Calculated properties

HSE06 predicts that MgSb4Te7 (#164) has a calculated direct band gap of 0.573 eV.

HSE06+D3(BJ) predicts that W3Se4Te2 (#156) (at 3 GPa) has a calculated direct band gap of 1.301 eV.

When Bi2S3 (Pnma) is measured, the smallest direct gap is 1.7 eV (electrodeposited film). PBE0 predicts that bismuth sulfide (#14) has a calculated direct band gap of 1.825 eV.

HSE06 gives CdSn5Se6 (#12) (at the lattice parameters of Sn5GeSe6) a calculated direct band gap of 0.354 eV.

r2SCAN+D3(BJ) predicts that Hf2Sn3Se10 (C2/m) (+1.5% biaxial strain in the (001) plane, other dimensions held) (remark: doubtful: the gap is so narrow that the bands may be crossed or inverted) has a calculated direct band gap of 0.431 eV.

HSE06 gives W3MoCa6O18 (#146) a calculated direct band gap of 4.620 eV.

r2SCAN predicts that Li5HF4 (#12) has a calculated direct band gap of 7.294 eV.

HSE06+D3 predicts that Bi3SbS2Te4 (#160) (biaxial ε∥ = -2.4%, (0001) plane) has a calculated direct band gap of 1.245 eV, an E_strain of 9.898 meV/atom and an average of the two in-plane principal stresses (tension taken as positive) of -2.174 GPa.

Measurements on Bi2Se3 (tetradymite, R-3m) find a band gap of 0.27 eV (298 K). HSE06 gives Bi2Se3 (P31c) a calculated direct band gap of 1.311 eV.

LDA predicts that AlLaF6 (#225) has a calculated direct band gap of 6.480 eV.

HSE06 predicts that Zn3P2O8 (#2) has a calculated direct band gap of 5.478 eV, a G_VRH of 40.16 GPa, an E_Hill of 102.9 GPa, a Poisson's ratio from the Hill-averaged bulk and shear moduli of 0.281, a polycrystalline longitudinal elastic wave velocity vl of 5.529 km s⁻¹ and an aggregate shear-wave velocity VS of 3.050 km s⁻¹.

PBEsol gives YScO4 (Cm) a calculated direct band gap of 3.517 eV.

HSE06 gives ZnAu2SiSe4 (#31) (under uniaxial strain of -3% in the [001] direction) a calculated direct band gap of 1.816 eV.

HSE12 predicts that Hf2N2Se (P63/mmc) has a calculated direct band gap of 3.101 eV and a median optical transition energy E_med of 7.129 eV.

GLLB-SC gives NaAg2AlCl6 (R3) a calculated direct band gap of 5.326 eV.

HSE06 gives In4HgAs4Se (#160) a calculated direct band gap of 0.277 eV.

Measurements on PbHfO3 (perovskite, Pbam) find a band gap of 3.4 eV (optical measurement). mBJ predicts that cubic perovskite lead hafnate has a calculated direct band gap of 3.582 eV.

In experiments on Kr (solid, Fm-3m) at ambient pressure, the band gap is 11.6 eV (single crystal). rSCAN predicts that krypton (#225) (at 2 GPa) has a calculated direct band gap of 8.108 eV.

LDA gives C16H8N2 (#2) (at 1 GPa) a calculated direct band gap of 1.453 eV.

HSE06 predicts that PtLaSbO6 (#149) has a calculated direct band gap of 4.235 eV.

As measured, SiC (3C, F-43m) has a smallest direct gap of 6.0 eV (298 K). DD-RSH-CAM gives 27H-silicon carbide (#156) a calculated direct band gap of 4.284 eV.

r2SCAN predicts that Cd3Mg2S5 (#119) (at the lattice parameters of Mg2Cd3Se5) has a calculated direct band gap of 1.930 eV.

TM predicts that SnPb2MgS4 (#12) has a calculated direct band gap of 0.688 eV.

In experiments on unstrained LiNbO3 (R3c), the smallest direct gap is 4.12 eV (optical absorption). QSGW predicts that ilmenite-type LiNbO3 (R-3) (+2.25% uniaxial strain along [1-100]) has a calculated direct band gap of 6.901 eV.